rev-vdW-DF2 gives RbCdAsBr3Cl3 in P1 (remark: doubtful) a hole mass (harmonic mean over directions) of 3.931 m_e.
optB88-vdW predicts that MgInAlS$_{4}$ in I$\bar{4}$, #82 (remark: doubtful: it includes the strain energy of another functional's geometry) has an energy of formation of -1.21 eV per atom.
CHGNet 0.3.0 (machine-learned potential) predicts that CsCl-type iron monosilicide (+1% equibiaxial strain in (110)) has a lowest optical phonon at the zone centre (negative if imaginary) of -117.2 cm⁻¹.
PET-OMat-S (machine-learned potential) predicts that RhPt2Zn in Cmmm (-4.5% biaxial strain in the (001) plane, other dimensions held) has a lowest optical phonon at the zone centre (negative if imaginary) of 69.27 cm⁻¹.
DFT (PBEsol) predicts that Cd$_{2}$Zn$_{3}$S$_{2}$Se$_{3}$ in Imm2, #44 (+1.5% equibiaxial strain in (001)) has a calculated band gap of 0.94 eV.
DFT (LDA) gives dicobalt carbide in Pnnm, #58 (-2.25% equibiaxial strain in (001)) a calculated band gap of 0.00 eV.
DFT (r2SCAN) predicts that In$_{2}$SnPb in I$\bar{4}$m2, #119 (uniaxial ε_[010] = +2%, ε$_{⊥}$ = 0) (remark: without LO-TO splitting) has a top optical phonon of 92 cm⁻¹.
DSH gives PbMg$_{3}$SeTe$_{3}$ in P3m1, #156 a calculated band gap of 2.37 eV.
BEEF-vdW predicts that MnGaP$_{2}$O$_{8}$ in C2, #5 (lattice parameters set to AlGaP$_{2}$O$_{8}$ values) has a net moment of 0.33 μB per atom.
PET-OMAD-S (machine-learned potential) predicts that In$_{2}$Ga$_{2}$P$_{3}$Sb in R3m, #160 (lattice parameters set to In$_{2}$Ga$_{2}$As$_{3}$Sb values) has a lowest optical phonon at the zone centre (negative if imaginary) of 43.50 cm⁻¹.
DFT (r2SCAN) gives InGa$_{6}$N$_{7}$ in R3m, #160 a calculated smallest direct gap of 1.093 eV.
PET-OMat-S (machine-learned potential) predicts that AgPN$_{2}$ in I$\bar{4}$2d, #122 has a volume of 11.3 Å³ per atom.
In experiments on InTe (tetragonal TlSe-type, I4/mcm), the band gap is 0.4 eV (77 K, scanning tunnelling spectroscopy). DD-r2SCANH predicts that indium monotelluride in R3m, #160 has a calculated band gap of 1.20 eV.
DFT (PBEsol) predicts that MgSn$_{2}$Bi$_{2}$ in Cmc2$_{1}$, #36 (remark: doubtful) has a density of states within about 0.4 eV of the Fermi level of 0.436 states/eV per atom.
DFT (PBEsol) gives MnRh$_{2}$Al$_{3}$ in P4/mmm, #123 (lattice parameters set to MnCo$_{2}$Al$_{3}$ values) a mean distance to the nearest neighbour of 2.460 Å and a mean distance from the Rh site to its 8 nearest neighbours of 2.492 Å.
Measurements on unstrained BiNbO4 (P-1) find a band gap of 3.36 eV (powder, diffuse reflectance). MS1 predicts that bismuth niobate in C2/c, #15 (-1% equibiaxial strain in (001)) has a calculated smallest direct gap of 2.926 eV.
DFT (PBEsol) gives Zr$_{2}$Zn$_{2}$Ag$_{2}$InAl in P$\bar{4}$m2, #115 an elastic constant C33 of 133.4 GPa, an elastic constant C44 of 37.79 GPa, a Poisson's ratio (Hill average) of 0.387, a longitudinal speed of sound in a polycrystal of 4.364 km/s, a transverse speed of sound in a polycrystal of 1.871 km/s and an elastic Debye temperature of 242.0 K.
Measurements on Ca2SnO4 (Pbam) at ambient pressure find a volume of 13.02 Å³/atom (diffraction). rigid-ion Morse (force field) gives calcium orthostannate in Pbam, #55 (at 3 GPa) a volume of 12.9 Å³ per atom.
r2SCAN+rVV10 gives Ti$_{3}$VC$_{2}$Si$_{2}$ in P3m1, #156 an energy of formation of -0.83 eV per atom.
DFT (r2SCAN) gives CsRb$_{3}$Au$_{2}$Bi$_{2}$ in Pm, #6 a mean distance from Rb to its 7 nearest neighbours of 3.816 Å.
DFT (PBEsol) predicts that Pt6Si3Ge in C2/m has a bulk modulus of 214 GPa.
r2SCAN+D3(BJ) gives Sr$_{2}$SnI$_{6}$ in C2/m, #12 a mean electron mass of 0.69 electron masses.
DFT (PBEsol) gives MgSnBr$_{6}$ in R$\bar{3}$, #148 (-1.5% equibiaxial strain in (0001)) an energy relative to the unstrained cell of 1.541 meV/atom and a mean in-plane stress, positive in tension of -0.620 GPa.
DFT (PBEsol) predicts that AlB$_{3}$Sb$_{2}$As$_{2}$ in Cm, #8 has a volume of 17.9 Å³ per atom.
hybrid DFT (HSE06) gives KLaO2 in P63/mmc a calculated band gap of 5.26 eV.
DFT (r2SCAN) gives AgCuIn in I4mm, #107 (-4.5% equibiaxial strain in (100)) a volume of 16.7 Å³ per atom.
hybrid DFT (HSE06) predicts that InCdSb in P63mc has a lowest optical phonon at the zone centre (negative if imaginary) of 27.43 cm⁻¹.
Experimentally, GaAs (F-43m) has a volume of 22.59 Å³/atom (diffraction). BLYP predicts that gallium arsenide has a volume of 25.5 Å³ per atom.
DFT (r2SCAN) predicts that PbGe$_{8}$Si$_{3}$ in P3m1, #156 (at 4 GPa) has a volume of 22.2 Å³ per atom.
PET-OMAD-S (machine-learned potential) predicts that Sc2InAlN4 in R3m has an energy of formation of -1.28 eV per atom.
DFT (PBEsol) predicts that CaRu$_{2}$GeAs in I4mm, #107 (+0.5% equibiaxial strain in (100)) has a density of states within about 0.2 eV of the Fermi level of 0.554 states/eV per atom, an energy relative to the unstrained cell of 0.560 meV/atom and a mean in-plane stress, positive in tension of 1.003 GPa.
DFT (r2SCAN) gives CdHgO2 in R-3m (remark: doubtful: two programs disagree under PBEsol) a calculated band gap of 0.78 eV.